1. Hg<sub>6</sub>S<sub>4</sub>SeTe (Cm, monoclinic): Stillinger-Weber (force field) average volume per atom 26.9 Å^3/atom
2. P<sub>2</sub>S<sub>2</sub>Se (Immm, orthorhombic): PET-OMat-S (machine-learned potential) average volume per atom 19.0 Å^3/atom
3. W4Pd5Pt3 (C2): DFT-r2SCAN average volume per atom 15.0 Å^3/atom
4. InVO<sub>4</sub>-V: PET-OMAD-S (machine-learned potential) average volume per atom 11.0 Å^3/atom [measured: InVO4 (Cmcm): volume 13.53 Å³/atom (diffraction)]
5. Ti<sub>3</sub>Mo<sub>5</sub> (P4/mmm, tetragonal), -2.4% biaxial strain in the (110) plane: DFT-HSE06 average volume per atom 15.3 Å^3/atom
6. Mg<sub>3</sub>HfTi<sub>2</sub>Ag<sub>6</sub> (Cmmm, orthorhombic): DFT-PBEsol average volume per atom 17.5 Å^3/atom
7. HfZrTi2S4Se4 (C2/m), at 1 GPa: rVV10 average volume per atom 22.1 Å^3/atom
8. ZrTiSe<sub>4</sub> (P2/m, monoclinic): r²SCAN+rVV10 average volume per atom 23.9 Å^3/atom [measured: volume 23.13 Å³/atom (diffraction)]
9. PdFe<sub>2</sub>B (Cmcm, orthorhombic): GAM average volume per atom 10.9 Å^3/atom
10. LuScSi<sub>2</sub> (Amm2, orthorhombic): r²SCAN+D3(BJ) average volume per atom 18.7 Å^3/atom
11. Sn<sub>4</sub>N<sub>2</sub>TeSe (P-6m2, hexagonal): PET-MAD-S 1.6 (machine-learned potential) average volume per atom 20.8 Å^3/atom
12. CaSnNb<sub>2</sub>O<sub>8</sub> (I-4m2, tetragonal): MACE-MPA-0 (machine-learned potential) average volume per atom 14.2 Å^3/atom
13. MgCdSe<sub>2</sub> (Amm2, orthorhombic): DFT-PBEsol average volume per atom 28.1 Å^3/atom
14. Sr<sub>2</sub>InBi<sub>5</sub> (Cmmm, orthorhombic): DFT-r2SCAN average volume per atom 31.7 Å^3/atom
15. LiSmPd<sub>2</sub>P<sub>2</sub> (P-3m1, trigonal), -1.2% uniaxial strain along [1-100]: DFT-PBEsol average volume per atom 15.9 Å^3/atom
16. LaFAt<sub>2</sub> (R3m, rhombohedral): HSE06+D3 average volume per atom 33.4 Å^3/atom
17. Sr<sub>2</sub>Ga<sub>2</sub>Bi (Cmmm, orthorhombic): DFT-PBEsol average volume per atom 28.4 Å^3/atom
18. Ti<sub>3</sub>Ta<sub>2</sub>NbGe<sub>4</sub> (Amm2, orthorhombic), -2% biaxial strain in the (001) plane: DFT-PBEsol average volume per atom 15.5 Å^3/atom
19. La<sub>2</sub>RhPt<sub>3</sub>Pb<sub>4</sub> (P-4m2, tetragonal): DFT-r2SCAN average volume per atom 24.2 Å^3/atom
20. V (Im-3m), +1% biaxial strain in the (111) plane: AM05 average volume per atom 13.0 Å^3/atom [measured: unstrained V (Im-3m): volume 13.83 Å³/atom (298 K, diffraction)]
21. GeBi2S2Te2 (Pmm2), at 2 GPa: PET-OMat-S (machine-learned potential) average volume per atom 28.7 Å^3/atom
22. ScTaMo<sub>4</sub> (C2/m, monoclinic): DFT-PBEsol average volume per atom 16.3 Å^3/atom
23. Os<sub>3</sub>O<sub>6</sub>Br<sub>5</sub>Cl (Fmm2, orthorhombic), +1% uniaxial strain along [100]: r²SCAN+D3(BJ) average volume per atom 20.5 Å^3/atom
24. TiGa<sub>7</sub> (Fm-3m, cubic): HSEsol average volume per atom 16.2 Å^3/atom